Crystal & Symmetry & Case & Theory & Remark & Result & measured \\
\hline
EuZnSi & Immm & +0.8% isotropic strain within the (100) plane & PBEsol & - & density of states N(E) averaged over approximately E$_F$ ± 0.2 eV 1.736 states/eV per atom; spin polarization ratio near the Fermi energy 90.74 %; maximum local spin moment 6.504 Bohr magnetons & - \\
HfVSiGe & Pmm2 & +1.2% isotropic strain within the (001) plane & PET-MAD-S 1.6 (machine-learned potential) & doubtful: it relaxed to a cell whose proportions differ from the given one's by over 8% & strain energy 0.995 meV/atom; mean in-plane stress σ$_∥$ (positive = tensile) 0.914 GPa & - \\
zirconia & P4$_2$/nmc & +3% isotropic strain within the (001) plane & r2SCAN+SOC & - & volume 12 Å³/atom & unstrained ZrO2 (P42/nmc): volume = 11.16 Å³/atom (diffraction) \\
SnGeSi & C2/m & - & SCAN & - & density of states N(E) averaged over approximately E$_F$ ± 0.2 eV 0.059 states/eV per atom & - \\
NaLi2F3 & P2/m & - & HSE06@PBE & - & calculated bandgap energy 9.9 eV & - \\
Hf$_3$Ti$_3$C$_4$ & P3m1 & - & WC & - & volume 14 Å³/atom & - \\
SrCaCr$_2$Bi$_4$ & P4mm & - & LDA & not the ground state; doubtful & heat of formation -0.1 eV atom⁻¹ & - \\
WTi$_2$SnS$_8$ & C2/m & uniaxial strain ∥ [001]: +2%, transverse dimensions constant & vdW-DF-cx & - & calculated bandgap energy 0.0 eV & - \\
In$_2$GaAlSe$_6$ & R3 & - & PBEsol & - & lowest Γ-point phonon frequency excluding acoustic modes (imaginary reported as negative) 49.32 cm^-1 & - \\
cubic BaZrO3 & Pm-3m & -1.6% biaxial strain in the (110) plane & HSE06@PBE & - & calculated bandgap energy 4.9 eV & unstrained BaZrO3 (cubic perovskite, Pm-3m): band gap = 4.74 eV (UV-visible transmittance) \\
Al$_2$GeSiO$_7$ & Cm & +1% isotropic strain within the (001) plane & PBE & - & effective mass of electrons 0.44 mₑ & - \\
bcc molybdenum & - & external pressure of 8 GPa & PBEsol & - & unit-cell parameter a 3.103 angstrom; D$_{calc}$ 10.67 g/cc; average nearest-neighbor distance ⟨d$_{NN}$⟩ 2.687 angstrom; smallest first-neighbour distance of molybdenum 2.687 angstrom; longest Mo bond length in the first coordination shell 2.687 angstrom; relative volume change -2.657 % & Mo (Im-3m) at ambient pressure: density = 10.22 g/cm³ (at STP); Mo (bcc, Im-3m) at ambient pressure: a = 3.1 Å (298 K) \\